Computed values

formula	space group	system	measured	theory	result
Ba2Bi2O7	C2/m	-	-	r2SCAN meta-GGA	electron effective mass m* 0.62 m_0
U2N2Te	I4/mmm	+1.8% shear strain between [100] and [001]	-	DFT (PBEsol)	net magnetization 0.8 Bohr magnetons per atom
trigonal aluminum gallium nitride (AlGaN2)	P3m1, #156	-1.2% uniaxial strain parallel to [0001]	Al0.5Ga0.5N (alloy, P63mc): electronic permittivity 4.4 (film, in the basal plane, infrared ellipsometry)	DFT (PBEsol)	lowest zone-centre optic mode frequency (negative when imaginary) 182.6 cm^-1; orientationally averaged electronic relative permittivity εr,∞ 5.100; directionally averaged long-wavelength refractive index 2.258; optical birefringence (extraordinary minus ordinary) 0.029
cubic Al2Si2O7	Fd-3m, #227	-	-	DFT (PBEsol)	V/N 8 Å3/atom